DFT results

| compound | space group | system | theory | calculated band gap [eV] | experimental value |
|---|---|---|---|---|---|
| Mn2SeTe | P2/m | - | HSEsol | 1.31 | Mn2SeTe (alloy, P63mc): band gap 2.7 eV (film, UV-visible optical transmission) |
| CuLi<sub>3</sub>F<sub>6</sub> | P2<sub>1</sub>/c | - | HSE | 3.68 | - |
| PbSi<sub>3</sub> | P-4m2 | - | DFT-LDA | 0.00 | - |
| barium gallate | Cc | lattice parameters set to PbGa<sub>2</sub>O<sub>4</sub> values | PBE0@PBE | 5.50 | - |
| Ga<sub>3</sub>InP<sub>4</sub> | R3m | ε_[1-100] = +2.4%, uniaxial | RPBE | 0.83 | - |
| orthorhombic nickel monosilicide | Pnma | P = 1.5 GPa | revTPSS | 0.00 | NiSi (Pnma) at ambient pressure: band gap 0 eV (metallic, no gap) |
| Pt<sub>7</sub>Ge<sub>2</sub>Si<sub>2</sub> | P3m1 | lattice parameters set to Co<sub>7</sub>Ge<sub>2</sub>Si<sub>2</sub> values | AM05 | 0.00 | - |
| WSSe | P-3m1 | (0001) plane strained biaxially by +1.5% | GLLB-SC | 1.13 | WSSe (P3m1): optical gap 1.89 eV (film, 1 layer, 4 K, reflectance contrast and photoluminescence) |
| columbite titanium dioxide | - | - | HSE | 4.10 | TiO2 (Pbcn): optical gap 3.18 eV (nanostructure, roughly, taken as an indirect gap, at an unstated temperature, by EELS and diffuse reflectance, on a nanocrystalline powder) |
| RbNbF3 | Pm-3m | - | GGA-PBEsol | 0.00 | - |
| B3 beryllium sulfide | - | ε_[001] = -1%, uniaxial | PBEsol+D3(BJ)-ATM | 2.73 | unstrained BeS (F-43m): band gap 5.5 eV |
| CaZnAsI | Pmm2 | - | PBE+D3(BJ) | 1.09 | - |
| ε-SnAg<sub>3</sub> | Pmmn | ε_[001] = +1.6%, uniaxial | r²SCAN+rVV10 | 0.00 | unstrained SnAg3 (Pmmn): band gap 0 eV (a metal, no gap) |
| ZnCd<sub>2</sub>MgTe<sub>4</sub> | Cm | +1% [001] uniaxial strain, lateral dimensions fixed | HSE06@PBE | 1.69 | - |
| Ga<sub>2</sub>FeSe<sub>4</sub> | I-42m | - | GGA-PBEsol | 0.00 | - |
| ZnMg<sub>2</sub>O<sub>3</sub> | P-6m2 | ε_[1-100] = +1.2%, uniaxial | GLLB-SC | 3.89 | - |
| AlBN2 | P3m1 | -1% biaxial strain in the (0001) plane | HSE06@PBE | 5.40 | - |
| AgYAs<sub>2</sub> | P4/nmm | - | DFT-LDA | 0.00 | - |
| Sn<sub>2</sub>N<sub>2</sub>ClBr | - | freestanding sheet | DFT-LDA | 0.85 | - |
| HfIrSi | P-62m | - | r²SCAN | 0.00 | HfIrSi (C37 (Co2Si type), Pnma): band gap 0 eV (a metal, no gap) |
| Au<sub>5</sub>In<sub>3</sub>Se<sub>4</sub> | C2/m | - | GGA-PBE | 0.00 | - |
| SnGeSi<sub>4</sub>O<sub>12</sub> | C2 | (001) plane strained biaxially by -1% | DFT-LDA | 3.51 | - |
| GeSiO4 | F-43m | - | PW91 | 3.99 | - |
| YCo5 | P6/mmm | -0.5% biaxial strain in the (10-10) plane | GGA-PBE | 0.00 | - |